Calculated properties

Task: estimate the r2SCAN+rVV10 result for ThAl2 [P6/mmm].
Answer: average volume per atom 23 Å³/atom
Experimentally, it has a volume of 23.13 Å³/atom (diffraction).

Q: What does DFT (PBE) give for Sc2GaAlO6 [R3] (remark: doubtful)?
A: The hole effective mass m_h* harmonically averaged over directions is 1.327 m₀.